Computed values

PtS2 [R-3m]
functional: r²SCAN+D3(BJ)
volume: 19 Å³ per atom
observed: PtS2 (P-3m1): volume 18.26 Å³/atom (diffraction)